Ga$_{6}$Te$_{5}$Se (space group Cm), 2D sheet, N = 2 layers | r²SCAN+D4 | computed min. direct gap: 1.587 eV
SrGeOSe$_{2}$ (space group P2$_{1}$2$_{1}$2$_{1}$), (100) slab, film thickness 7.0 Å | r2SCAN meta-GGA | computed min. direct gap: 2.804 eV; vs observed: bulk SrGeOSe2 (P212121): band gap = 3.16 eV (UV-vis diffuse reflectance)